First-principles data

Measurements on PbO2 (P42/mnm) find a highest zone-centre phonon of 653 cm⁻¹ (Raman). With LDA, we obtain for rutile PbO$_2$ (remark: without LO-TO splitting) a highest zone-center phonon frequency of 647 cm-1.